Computed values

alumina (R-3), (11-20) surface plane, 7.2 Å film
functional: HSE06@PBE
calculated bandgap: 5.25 eV
experiment: bulk Al2O3 (R-3c): band gap 9.0 eV

K2AlBZrO6 (R3m)
functional: GGA-PBE
calculated bandgap: 3.46 eV

CsRbClI (R3m), (11-20) surface plane, 5.1 Å film
functional: GGA-PBEsol
calculated bandgap: 3.82 eV

2H-SnS2 (P-3m1), sheet, 2 layers
functional: HSE
calculated bandgap: 2.32 eV
experiment: SnS2 (P-3m1): band gap 2.27 eV (monolayer)

GeSSe (P3m1), sheet, 2 layers
functional: HSE03
calculated bandgap: 0.34 eV

titanium orthosilicate (P321)
functional: MS2
calculated bandgap: 4.02 eV

orthorhombic dicalcium germanide, (010) surface plane, 4.8 Å film
functional: GGA-PBEsol
calculated bandgap: 0.00 eV

cuprous oxide (Pn-3m)
functional: LDA
calculated bandgap: 0.50 eV
experiment: band gap 2.1 eV (direct)

Cu3Al2, slab model of the (001) surface, about 8 Å thick ({210} on the underlying cubic axes)
functional: r²SCAN
calculated bandgap: 0.00 eV

Cd2ZnCl6 (C2/m)
functional: GLLB-SC
calculated bandgap: 6.07 eV

ordered Cd0.5Zn0.5Se (R3m)
functional: GLLB-SC
calculated bandgap: 1.57 eV
experiment: Cd0.5Zn0.5Se (alloy, F-43m): band gap 2.1 eV (experimental value quoted from Adachi's 2009 compilation)

Mg2ZnHgSTe3 (Pmm2)
functional: r²SCAN
calculated bandgap: 1.07 eV